First-principles data

[GGA-PBE] VNi2, thin (001)-oriented layer, ~8 Å thick, outermost Ni replaced by Ag: electron work function = 4.3 eV
[GGA-PBEsol] RhCo (P-6m2) (remark: without LO-TO splitting): highest phonon wavenumber at q = 0 (without LO–TO splitting) = 280 cm⁻¹
[GGA-PBE] InBP2 (P3m1): density of states N(E) averaged over approximately EF ± 0.4 eV = 0.131 states/eV per atom
[PET-OMat-S (machine-learned potential)] Mn2ZrSnO6 (R3) (remark: not the ground state): bulk elastic modulus = 159 GPa
[r²SCAN] Td-WTe2, freestanding sheet, 2-layer-thick film: density of states N(E) averaged over approximately EF ± 0.2 eV = 0.154 states/eV per atom
[GGA-PBEsol] CaZnO2 (P3m1), Y substituting for Ca (site 1 of 3), 1 in 12 (remark: doubtful: the moment doesn't fit the electron count, so bands are partly filled on this k-mesh): calculated largest gap near EF = 1.226 eV, calculated energy gap between occupied and unoccupied states = 0.000 eV
[PET-OMAD-S+D3(BJ) (machine-learned potential)] Bi2Sb4Te9 (C2/m), freestanding sheet, 1-layer: cleavage energy = 0.8 J m⁻²
[GGA-PBE] TiS2, freestanding sheet: electron work function = 5.7 eV
[PET-OMat-S (machine-learned potential)] TiC (P63/mmc), B substituting for C, 1 in 16: energy of substitution = 1.7 eV
[r²SCAN] α-GeSe, freestanding sheet, 1-layer: calculated band-gap energy = 1.3 eV [measured: GeSe (Pnma): band gap = 1.26 eV (nanostructure, 4 layers, diffuse reflectance)]
[GGA-PBEsol] BiAs (R3m), (11-20) surface, 16.7 Å film: average distance from each atom to its closest neighbor = 2.775 Å, slab thickness d between the centres of the outermost atoms = 14.81 Å, min. internuclear distance = 2.742 Å
[vdW-DF-C09] NbSiC2 (P63mc), neutral Si antisite on the Nb site (Si_Nb), 32-atom cell, chemical potentials of the pure elements (remark: doubtful: it includes the strain energy of another functional's geometry): E_f = -0.4 eV
[r²SCAN+D3(BJ)] Cu, (001) face, 3.6 Å slab: electron work function = 4.7 eV [measured: work function = 4.6 eV (single crystal, (001) face)]
[GGA-PBEsol] CdAlGaSe4 (I-4): orientationally averaged effective hole mass (harmonic average) = 0.312 m_e, VRH shear modulus G = 20.40 GPa, VRH Young's modulus = 51.67 GPa, C11 = 54.67 GPa, C12 = 24.02 GPa, C13 = 30.74 GPa
[WC] InTe (I4/mcm), (101) face, 5.4 Å slab: CBM depth below vacuum = 4.0 eV
[GGA-PBE] La2YLuO6 (Cm): effective mass of electrons = 1.15 m_e
[LDA] ZrS (P63/mmc), (10-10) face, 5.8 Å slab: electron work function = 3.9 eV
[GGA-PBE] Ta6InSn (Pm-3) (remark: doubtful): density of states N(E) averaged over approximately EF ± 0.4 eV = 1.105 states/eV per atom
[GGA-PBE] LaNi2SnSi (I4mm): calculated band-gap energy = 0.0 eV
[GGA-PBEsol] rutile TiO2, (100) face, 9.2 Å slab: valence band maximum below the vacuum level = 7.7 eV [measured: TiO2 (P42/mnm): ionisation energy = 7.67 eV (single crystal, (110) face, UPS work function plus XPS valence-band edge)]
[GGA-PBEsol] HfTa2O6 (P-3m1), (11-20) face, 3.6 Å slab: density of states N(E) averaged over approximately EF ± 0.2 eV = 0.186 states/eV per atom
[RPBE] Pb2SnSe3 (Immm), (100) face, 8.5 Å slab: CBM depth below vacuum = 3.2 eV
[GGA-PBE] Mo, Ta on a lattice site (Ta_Mo), 6.25% Ta doping (remark: doubtful: differences from other cells or methods may come from unequal k-meshes, smearings or other settings): density of states N(E) averaged over approximately EF ± 0.4 eV = 0.578 states/eV per atom
[r²SCAN] 1T-PtSe2 (P-3m1), freestanding sheet, 3-layer-thick film: calculated band-gap energy = 0.4 eV [measured: PtSe2 (1T, P-3m1): band gap = 1.95 eV (monolayer, film, scanning tunnelling spectroscopy)]
[GGA-PBEsol] Ni2GeSi (P21/m), (001) surface, 5.7 Å film: surface formation energy = 1.6 J m⁻²
[MACE-MPA-0 (machine-learned potential)] Ti3Pt2NiGe3 (I-4m2): VRH shear modulus G = 53.58 GPa, VRH Young's modulus = 143.7 GPa, C11 = 224.2 GPa, C12 = 99.00 GPa, C13 = 127.5 GPa, C33 = 202.5 GPa
[r²SCAN] YSc2N3 (Cmcm): cell volume per atom = 15 Å³ per atom
[GGA-PBEsol] 4H diamond (C), (0001) face, slab thickness 4.1 Å, H-passivated: calculated band-gap energy = 3.0 eV [measured: bulk C (phase not stated): band gap = 5.5 eV (indirect)]
[PBE+D3(BJ)] Bi2InSbTe6, Pb substituting for Bi (Pb_Bi) (site 1 of 2) in a sheet, 1/4 substitution (remark: doubtful): electron work function = 5.0 eV
[PBE+D3(BJ)] TaNbSe2Te2 (P-6m2), neutral Te-on-Se antisite, 24-atom cell: average outward movement of the atoms coordinating the defect site = 0.108 Å, greatest distance moved by any host atom = 0.115 Å
[SevenNet-0 (machine-learned potential)] M-type LuTaO4 (C2/c), (010) face, 5.4 Å slab: surface formation energy = 1.2 J m⁻²
[GGA-PBE] Na2TaNbO6 (Fm-3m): cell volume per atom = 13 Å³ per atom